Simulation summary

When W3In2O12 (Pbcn) is measured, the volume is 18.38 Å³/atom (diffraction). We ran GGA-PBEsol on orthorhombic W3In2O12 and found that its V/N is 18.9 Å³/atom.
When unstrained TlFeSe2 (C2/m) is measured, the volume is 25.75 Å³/atom (diffraction). When monoclinic thallium iron selenide (TlFeSe2) [C2/m] (-3% [010] uniaxial strain) is calculated with MACE-MPA-0 (machine-learned potential) (remark: not the ground state), the V/N is 25.2 Å³/atom.
When cubic osmium germanide (Os3Ge) [Pm-3m] is calculated with HSE06 hybrid DFT, the calculated band-gap energy is 0.00 eV.
When orthorhombic chromium molybdenum arsenide (CrMoAs2) [Pmc21] (at 12 GPa) is calculated with PBEsol+DMFT, the maximum dynamically screened moment of a d shell in the paramagnetic state is 0.628 Bohr magnetons, the largest instantaneous d-shell moment m_inst is 2.062 Bohr magnetons and the quasiparticle mass enhancement is 1.425.